DFT results

Cr (space group Im-3m) / r2SCAN / a 2.819 Å / ρ 7.706 g cm⁻³ / average nearest-neighbour interatomic distance 2.442 Å / avg. distance from Cr to its 8 NNs 2.442 Å [experiment: a = 2.884 Å (bcc, 298 K), density = 7.19 g/cm³ (bcc, 293 K)]
Zn2SSe (space group I-42d) / HSE06 / a 5.563 Å / c-axis length 11.12 Å / ρ 4.668 g cm⁻³ / average nearest-neighbour interatomic distance 2.384 Å / avg. distance from S to its 4 NNs 2.358 Å
orthorhombic MoCr5 (space group Cmmm, no. 65) / r2SCAN / a 4.095 Å / b-axis length 12.21 Å / c-axis length 2.891 Å / ρ 8.178 g cm⁻³ / average nearest-neighbour interatomic distance 2.442 Å / avg. distance from Mo to its 8 NNs 2.530 Å
RbAuC2 (space group P4/mmm) / r2SCAN / a 4.494 Å / c-axis length 5.193 Å / ρ 4.852 g cm⁻³ / average nearest-neighbour interatomic distance 1.924 Å
trigonal HfVSe4 (space group P-3m1, no. 164) / rVV10 / a 3.653 Å / c-axis length 12.13 Å / ρ 6.461 g cm⁻³ / average nearest-neighbour interatomic distance 2.623 Å / avg. distance from Se to its 3 NNs 2.623 Å
orthorhombic CsAuTe (space group Cmcm, no. 63) / HSE06 / a 7.740 Å / b-axis length 8.946 Å / c-axis length 7.768 Å / ρ 5.649 g cm⁻³ / average nearest-neighbour interatomic distance 2.970 Å / avg. distance from Te to its 2 NNs 2.594 Å
orthorhombic Na2GeO3 (space group Cmc2_1, no. 36) / HSE06 / a 10.87 Å / b-axis length 6.240 Å / c-axis length 4.929 Å / ρ 3.310 g cm⁻³ / average nearest-neighbour interatomic distance 1.923 Å / avg. distance from Ge to its 4 NNs 1.762 Å [experiment: a = 10.845, b = 6.224, c = 4.918 Å (diffraction, on the paper's own axes), density = 3.31 g/cm³ (orthorhombic)]
GeP, sheet / HSE06+D3 / a 3.617 Å / average nearest-neighbour interatomic distance 2.333 Å / thickness d from the bottommost to the topmost atom 4.530 Å
B2 CoGa (space group Pm-3m, no. 221) / PBEsol / a 2.840 Å / ρ 9.328 g cm⁻³ / average nearest-neighbour interatomic distance 2.459 Å / avg. distance from Co to its 8 NNs 2.459 Å [experiment: a = 2.883 Å (diffraction)]
VSi2 (space group I4/mmm) / r2SCAN / a 3.120 Å / c-axis length 7.747 Å / ρ 4.716 g cm⁻³ / average nearest-neighbour interatomic distance 2.548 Å / avg. distance from V to its 10 NNs 2.558 Å [experiment: VSi2 (hexagonal, P6222): density = 4.7 g/cm³]
chalcopyrite MgSiAs2 / HSE06 / a 5.920 Å / c-axis length 10.69 Å / ρ 3.585 g cm⁻³ / average nearest-neighbour interatomic distance 2.424 Å / avg. distance from As to its 4 NNs 2.490 Å [experiment: a = 5.908, c = 10.6 Å]
TaCo4Cu (space group F-43m) / r2SCAN / a 6.614 Å / ρ 11.02 g cm⁻³ / average nearest-neighbour interatomic distance 2.471 Å / avg. distance from Ta to its 16 NNs 2.772 Å